Simulation summary

SOGGA predicts that orthorhombic Br4 Cs1 Cu2 Tl1 in I222, No. 23 has a formation energy per atom of -0.80 eV atom⁻¹.
HSE06 hybrid DFT predicts that trigonal Cd1 F6 Mn1 Pb1 in P312, No. 149 has a largest local magnetic moment (spin contribution) of 4.639 μB.
DFT (PBEsol) gives LaZr in Pm-3m a calculated energy gap of 0.00 eV.
r2SCAN+rVV10 predicts that monoclinic C5H8Te3 in C2/c, No. 15 has a calculated energy gap of 1.04 eV.
r2SCAN meta-GGA gives rhombohedral Cr2 Ta5 in R-3m, No. 166 (on the lattice of Ta5Mo2) a mean nearest-neighbour distance of 2.691 Å and a ⟨d⟩ from the Cr site to its 8 NNs of 2.774 Å.
B1WC gives MgBe3Se4 in P-43m (-1.5% biaxial strain in the (001) plane) a V/N of 18.6 Å3/atom.
DFT (PBEsol) gives orthorhombic Fe3 Ge4 Mn1 Y2 in C222, No. 21 a V/N of 15.7 Å3/atom.
Experimentally, Ba2MgWO6 (Fm-3m) has a volume of 13.35 Å³/atom (diffraction). HSE06 hybrid DFT gives double perovskite barium magnesium tungstate in Fm-3m, No. 225 a V/N of 13.3 Å3/atom.